Crystal, Symmetry, Case, Method, Remark, Result, experimental value
Bi4GeTe7, "P-3m1, No. 164", -, r2SCAN meta-GGA, -, volume 34.8 Å³ per atom, -
LaVO4, P21/c, on the r2SCAN structure, HSE06 hybrid DFT, -, calculated least direct gap 5.25 eV, -
NaLuS2, R-3m, -, PBE0, -, energy of formation -2.03 eV per atom, -
aluminum antimonide (AlSb), "F-43m, No. 216", -, RPBE, -, TO phonon at Γ 299 cm⁻¹, "zone-centre TO phonon = 318 cm⁻¹ (ZnS structure, infrared reflectivity oscillator fit)"
O18Pb2Se5V3, "Pnma, No. 62", -, r2SCAN0, -, calculated band gap 5.19 eV, O18Pb2Se5V3 (orthorhombic): band gap = 3.14 eV
Ba4Ge3S9Cl2, P63, -, HSE06 hybrid DFT, -, energy of formation -1.54 eV per atom, -
heazlewoodite (nickel subsulfide), -, -, vdW-DF-cx, -, longitudinal speed of sound 6.04 km/s; transverse speed of sound 3.13 km/s; Debye temperature 441 K, -
ilmenite nickel titanate, "R-3, No. 148", -, B3LYP, without LO-TO splitting, top optical phonon 708 cm⁻¹, "highest zone-centre phonon = 705 cm⁻¹ (powder, Raman spectroscopy)"